First-principles data

DFT (PBEsol) predicts that ZnIrF$_{6}$ in R$\bar{3}$, No. 148 (remark: without LO-TO splitting) has a top zone-centre optical mode of 625 1/cm.
DFT (PBEsol) predicts that Ca2Au2AsP in P3m1 (remark: without LO-TO splitting) has a top zone-centre optical mode of 223 1/cm.
DFT (PBEsol) predicts that NbNi$_{2}$ in Immm, No. 71 (biaxial ε$_{∥}$ = +2.4%, (001) plane) (remark: without LO-TO splitting) has a top zone-centre optical mode of 239 1/cm.
hybrid DFT (HSE06) predicts that MoS$_{3}$ in Imma, No. 74 (biaxial ε$_{∥}$ = +1%, (001) plane) (remark: without LO-TO splitting) has a top zone-centre optical mode of 469 1/cm.
PET-OMat-S (machine-learned potential) gives Zr3MoRh2 in P4/mmm (remark: without LO-TO splitting) a top zone-centre optical mode of 222 1/cm.
optPBE-vdW predicts that ZrSSe in P2$_{1}$/m, No. 11 (remark: without LO-TO splitting) has a top zone-centre optical mode of 303 1/cm.
DFT (PBEsol) predicts that AlB$_{2}$ in P6/mmm, No. 191 (+1% [0001] uniaxial strain) (remark: without LO-TO splitting) has a top zone-centre optical mode of 988 1/cm. As measured, unstrained AlB2 (hexagonal AlB2-type, P6/mmm) has a highest zone-centre phonon of 980 cm⁻¹ (Raman scattering).
HISS predicts that ordered BeMg$_{0.5}$Cd$_{0.5}$Se$_{2}$ in I$\bar{4}$, No. 82 (remark: without LO-TO splitting) has a top zone-centre optical mode of 510 1/cm.
DFT (PBEsol) gives V$_{3}$WGa$_{2}$C$_{2}$ in P3m1, No. 156 (remark: without LO-TO splitting) a top zone-centre optical mode of 709 1/cm.
hybrid DFT (HSE06) gives ZrTiAs in I4/mmm, No. 139 (remark: without LO-TO splitting) a top zone-centre optical mode of 367 1/cm.
HISS gives TaV$_{2}$ Laves phase in Fd$\bar{3}$m, No. 227 (remark: without LO-TO splitting) a top zone-centre optical mode of 295 1/cm.
DFT (PBEsol) predicts that Mn$_{2}$FeIn in F$\bar{4}$3m, No. 216 (remark: not the ground state; without LO-TO splitting) has a top zone-centre optical mode of 256 1/cm.
hybrid DFT (HSE06) gives YNi$_{2}$Si$_{2}$ in I4/mmm, No. 139 (remark: without LO-TO splitting) a top zone-centre optical mode of 383 1/cm.
HSE06+D3 predicts that S in P3221 (+1.5% uniaxial strain along [0001], other dimensions held) (remark: without LO-TO splitting) has a top zone-centre optical mode of 521 1/cm. When unstrained S (orthorhombic (rhombic), Fddd) is measured, the highest zone-centre phonon is 477 cm⁻¹ (100 K, Raman-active Ag internal mode, Raman scattering).
PET-OMAD-S (machine-learned potential) gives WMoRu4Cu2 in Amm2 (remark: without LO-TO splitting) a top zone-centre optical mode of 248 1/cm.
hybrid DFT (HSE06) predicts that InAl4P3As2 in Imm2 (remark: without LO-TO splitting) has a top zone-centre optical mode of 447 1/cm.
PET-OMat-S (machine-learned potential) gives Cu$_{6}$InSb in P$\bar{6}$m2, No. 187 (remark: without LO-TO splitting) a top zone-centre optical mode of 217 1/cm.
BEEF-vdW predicts that Ta$_{2}$Ag in I4/mmm, No. 139 (remark: without LO-TO splitting) has a top zone-centre optical mode of 172 1/cm.
DFT (r2SCAN) predicts that SnTiSi$_{2}$O$_{7}$ in C2, No. 5 (remark: without LO-TO splitting) has a top zone-centre optical mode of 1018 1/cm.
DFT (PBEsol) gives NbPt3 in Pm-3m (on the lattice of NbRh3) (remark: without LO-TO splitting) a top zone-centre optical mode of 218 1/cm.
DFT (PBEsol) gives Li$_{3}$Lu$_{2}$ScPt$_{3}$Sn$_{3}$ in Imm2, No. 44 (remark: without LO-TO splitting) a top zone-centre optical mode of 370 1/cm.
DFT (PBEsol) gives SnGe$_{5}$S$_{2}$Te$_{4}$ in Cm, No. 8 (+1% [100] uniaxial strain) (remark: without LO-TO splitting) a top zone-centre optical mode of 204 1/cm.
PET-MAD-S 1.6 (machine-learned potential) predicts that NbPtAl in F$\bar{4}$3m, No. 216 (remark: without LO-TO splitting) has a top zone-centre optical mode of 291 1/cm.
DFT (r2SCAN) predicts that K$_{2}$Ag$_{2}$ThS$_{4}$ in C2/m, No. 12 (uniaxial ε_[100] = +1.6%, ε$_{⊥}$ = 0) (remark: without LO-TO splitting) has a top zone-centre optical mode of 280 1/cm.
DFT (PBEsol) gives Ti$_{5}$MoCo$_{4}$ in P4/mmm, No. 123 (biaxial ε$_{∥}$ = -1.5%, (110) plane) (remark: without LO-TO splitting) a top zone-centre optical mode of 351 1/cm.
DFT (PBEsol) predicts that TlLiZn$_{3}$O$_{4}$ in Cm, No. 8 (remark: without LO-TO splitting) has a top zone-centre optical mode of 605 1/cm.
DFT (r2SCAN) predicts that NbO in Pm-3m (remark: without LO-TO splitting) has a top zone-centre optical mode of 494 1/cm.
PET-OMat-S (machine-learned potential) gives TiAgAl in P6$_{3}$/mmc, No. 194 (remark: without LO-TO splitting) a top zone-centre optical mode of 301 1/cm.
DFT (PBEsol) gives Ca2AsCl in P4/mmm (remark: without LO-TO splitting) a top zone-centre optical mode of 220 1/cm.
PET-OMAD-S (machine-learned potential) predicts that Ir$_{4}$Cd$_{4}$AlB in C2/m, No. 12 (remark: without LO-TO splitting) has a top zone-centre optical mode of 689 1/cm.
hybrid DFT (HSE06) predicts that IrRhCdGa in F$\bar{4}$3m, No. 216 (remark: without LO-TO splitting) has a top zone-centre optical mode of 212 1/cm.
hybrid DFT (HSE06) gives AlYPd2 in P4/mmm (remark: without LO-TO splitting) a top zone-centre optical mode of 246 1/cm.